{"formula": "HfSiC2", "sg": "#156", "xc": "GGA-PBEsol", "remark": "without LO-TO splitting", "ω_max(Γ) [cm⁻¹]": 819}
{"formula": "columbite-type SnO2", "measured": "SnO2 (Pbcn): band gap 3.74 eV (film, optical transmission)", "xc": "GGA-PBE", "theoretical direct band gap [eV]": 0.934}
{"formula": "InAlN2", "sg": "P3m1", "case": "(11-20) surface, 5.0 Å film", "xc": "GGA-PBEsol", "mean NN distance [Å]": 1.906, "vertical distance between the film's topmost and bottommost nuclei [Å]": 3.590, "separation of the closest pair of atoms [Å]": 1.814}
{"formula": "TaTiC2", "sg": "#123", "xc": "MACE-MPA-0 (machine-learned potential)", "cell volume per atom [A^3/atom]": 10.7}
{"formula": "Ge7Sn", "sg": "Pmn21", "case": "neutral Ge vacancy (site 1 of 7), 32-atom cell, Ge-rich", "xc": "MACE-MPA-0 (machine-learned potential)", "defect formation energy [eV]": 1.25}
{"formula": "Ni2Cu3", "sg": "#12", "case": "(100) surface, 10.8 Å thin film", "xc": "GGA-PBEsol", "mean NN distance [Å]": 2.431, "vertical distance between the film's topmost and bottommost nuclei [Å]": 9.860, "separation of the closest pair of atoms [Å]": 2.421}
{"formula": "HgCdSe2", "sg": "P3m1", "case": "(11-20) surface, 4.4 Å film", "xc": "PBE+D4", "theoretical band gap [eV]": 1.90}
{"formula": "CsCl-type PdIn", "case": "(110) surface, 11.5 Å thin film", "xc": "GGA-PBEsol", "work function [eV]": 4.60}
{"formula": "Sb4SeS3I4", "sg": "#6", "xc": "PET-MAD-S 1.6+D3(BJ) (machine-learned potential)", "isotropic shear modulus μ (Hill approximation) [GPa]": 11.28, "VRH Young's modulus [GPa]": 28.72, "largest normal-mode wavenumber at the simulation cell's Brillouin-zone center [cm⁻¹]": 320.0, "ΔE_mix vs. Pnma SbSeI and Pnma SbSI [meV per atom]": 1.941, "polycrystalline Poisson's ratio ν (Hill average)": 0.273}
{"formula": "ZrS3", "sg": "P21/m", "case": "Br substituting for S (site 3 of 3), under +2% of biaxial strain in the (001) plane, 1 in 24", "xc": "rVV10", "remark": "doubtful", "net spin magnetic moment per cell [μ_B]": 0.333, "largest local spin magnetic moment μ_spin [μ_B]": 0.148}
{"formula": "hcp Ir", "sg": "P63/mmc", "xc": "RPBE", "mean density of states in a window of roughly ±0.2 eV centred on EF [states/eV per atom]": 1.221, "mean magnitude of the group velocity on the Fermi surface [10⁵ m/s]": 5.127}
{"formula": "ordered Zr0.5Ti0.5O2", "sg": "#119", "case": "(100) surface, 5.9 Å thin film", "xc": "GGA-PBE", "CBM depth below vacuum [eV]": 4.06}
{"formula": "ordered Hf0.5Ti0.5O2", "sg": "#4", "case": "(001) surface, 15.2 Å thin film", "xc": "GGA-PBEsol", "mean NN distance [Å]": 1.942, "vertical distance between the film's topmost and bottommost nuclei [Å]": 15.39, "separation of the closest pair of atoms [Å]": 1.823}
{"formula": "InAlS3", "sg": "Cm", "xc": "PET-OMAD-S (machine-learned potential)", "isotropic shear modulus μ (Hill approximation) [GPa]": 28.56, "VRH Young's modulus [GPa]": 74.86, "largest normal-mode wavenumber at the simulation cell's Brillouin-zone center [cm⁻¹]": 438.4}
{"formula": "ordered Sn0.25Si0.75", "sg": "#12", "xc": "PET-MAD-S 1.6 (machine-learned potential)", "incompressibility [GPa]": 73}
{"formula": "ordered AlSe0.5S0.5", "case": "2D form", "xc": "GGA-PBE", "cell parameter a [Å]": 3.678, "unit-cell edge length b [Å]": 6.370, "mean NN distance [Å]": 2.401, "vertical height h between the lowest and highest atoms [Å]": 4.830, "average distance between Al and its 4 nearest neighbours [Å]": 2.449}
{"formula": "2H-TaS2", "sg": "P63/mmc", "case": "sheet, 2 layers", "measured": "TaS2 (P63/mmc): work function 5.6 eV", "xc": "PBE+D3(BJ)", "work function [eV]": 5.95}
{"formula": "YInN2", "sg": "#129", "xc": "GGA-PBEsol", "theoretical band gap [eV]": 0.63}
{"formula": "ZrSnS4", "sg": "P2/m", "xc": "r²SCAN", "remark": "doubtful: the gap is so narrow that the bands may be inverted", "hole effective mass mh* harmonically averaged over directions [m₀]": 0.640}
{"formula": "Hf3VSe8", "sg": "#12", "case": "2D form, 2 ML", "xc": "r²SCAN+rVV10", "remark": "doubtful", "cleaving energy [J/m2]": 0.33}
{"formula": "WIrO4", "sg": "#14", "case": "(001) surface, 5.2 Å thin film", "xc": "GGA-PBE", "surface formation energy [J/m2]": 0.52}
{"formula": "Ta2C", "case": "slab cut parallel to the (10-10) plane, ≈8-Å-thick layer", "xc": "RPBE", "work function [eV]": 3.58}
{"formula": "BiSeI", "sg": "#62", "case": "(010) surface, 8.4 Å thin film", "xc": "PBE+D3(BJ)", "remark": "doubtful: it includes the strain energy of another functional's geometry", "surface formation energy [J/m2]": 0.35}
{"formula": "NiSi2", "sg": "#225", "case": "(110) surface, 7.7 Å thin film", "measured": "NiSi2 (Fm-3m): work function 5.03 eV", "xc": "GGA-PBEsol", "work function [eV]": 4.70}